{"formula": "BeZn₅Se₆ (beryllium zinc selenide)", "sg": "P3m1, No. 156", "xc": "PET-MAD-S 1.6 (machine-learned potential)", "volume [Å3/atom]": 21.9}
{"formula": "RbSnH", "sg": "P21/m", "xc": "PBEsol+SOC", "volume [Å3/atom]": 29.3}
{"formula": "Mg-Rh-Au compound Mg₄RhAu", "sg": "P4/mmm, No. 123", "xc": "HSE06", "volume [Å3/atom]": 17.8}
{"formula": "wurtzite BeSe", "case": "+3% (112̄0) biaxial strain", "xc": "PBEsol", "volume [Å3/atom]": 17.6}
{"formula": "beta-MoGe₂", "sg": "I4/mmm, No. 139", "expt.": "MoGe2 (Pnma): volume 15.65 Å³/atom (diffraction)", "xc": "r²SCAN+D3(BJ)", "volume [Å3/atom]": 14.8}
{"formula": "K₂YO₆I", "sg": "Fm3̄m, No. 225", "xc": "HSE06", "volume [Å3/atom]": 13.9}
{"formula": "ordered In₀.₅Al₀.₅Bi", "sg": "I4̄2d, No. 122", "xc": "HSE06", "volume [Å3/atom]": 35.0}
{"formula": "Zn₇Se₄S₂Te", "sg": "Cm, No. 8", "xc": "PBEsol", "volume [Å3/atom]": 22.1}
{"formula": "SrHgSi (strontium mercury silicide)", "sg": "P6₃/mmc, No. 194", "case": "+2.4% uniaxial strain parallel to [0001]", "xc": "PBEsol", "volume [Å3/atom]": 25.8}
{"formula": "Pt-Pd compound PtPd₂", "sg": "P3̄m1, No. 164", "xc": "PBEsol", "volume [Å3/atom]": 14.7}
{"formula": "LaMnAsO₆", "sg": "P312, No. 149", "xc": "r²SCAN+rVV10", "volume [Å3/atom]": 12.1}
{"formula": "MnP-type ZrTe", "expt.": "volume 24.20 Å³/atom (293 K, diffraction)", "xc": "PBEsol", "volume [Å3/atom]": 23.7}
{"formula": "beta-B₂O₃", "sg": "Cmc2₁, No. 36", "expt.": "B2O3 (P3121): volume 9.05 Å³/atom (diffraction)", "xc": "MACE-MPA-0 (machine-learned potential)", "volume [Å3/atom]": 7.6}
{"formula": "ordered Mg₀.₂Cd₀.₈O", "sg": "I4/m, No. 87", "xc": "r2SCAN", "volume [Å3/atom]": 12.4}
{"formula": "Si5GeP6", "sg": "Cm", "xc": "r²SCAN+D3(BJ)", "volume [Å3/atom]": 20.5}
{"formula": "ordered Hg₀.₇₅Zn₀.₂₅Se", "sg": "R3m, No. 160", "case": "+2% (112̄0) biaxial strain", "xc": "Stillinger-Weber (force field)", "volume [Å3/atom]": 27.2}
{"formula": "W-Nb-Mo compound WNbMo₄", "sg": "P3̄m1, No. 164", "xc": "PBEsol", "volume [Å3/atom]": 15.7}
{"formula": "Ti-Rh compound TiRh", "sg": "Cmmm, No. 65", "expt.": "TiRh (P4/mmm): volume 14.95 Å³/atom (diffraction)", "xc": "SOGGA", "volume [Å3/atom]": 14.3}
{"formula": "Rb₂TlInBr₄ (rubidium thallium indium bromide)", "sg": "P2/m, No. 10", "xc": "r2SCAN", "volume [Å3/atom]": 39.3}
{"formula": "PdAuO₂ (palladium gold oxide)", "sg": "P6₃/mmc, No. 194", "xc": "SevenNet-l3i5 (machine-learned potential)", "volume [Å3/atom]": 14.8}
{"formula": "BSiPN₄", "sg": "R3, No. 146", "xc": "PBEsol", "volume [Å3/atom]": 11.9}
{"formula": "Ba-Sr-Pd-Ga compound BaSrPdGa", "sg": "R3m, No. 160", "xc": "vdW-DF", "remark": "doubtful: it relaxed to a cell whose proportions differ from the given one's by over 8%", "volume [Å3/atom]": 36.9}
{"formula": "Y-Mg-Al compound Y₃Mg₂Al", "sg": "P4/mmm, No. 123", "xc": "SevenNet-l3i5 (machine-learned potential)", "volume [Å3/atom]": 26.1}
{"formula": "Y₂Se₂Te", "sg": "P3̄m1, No. 164", "xc": "PBEsol", "volume [Å3/atom]": 27.8}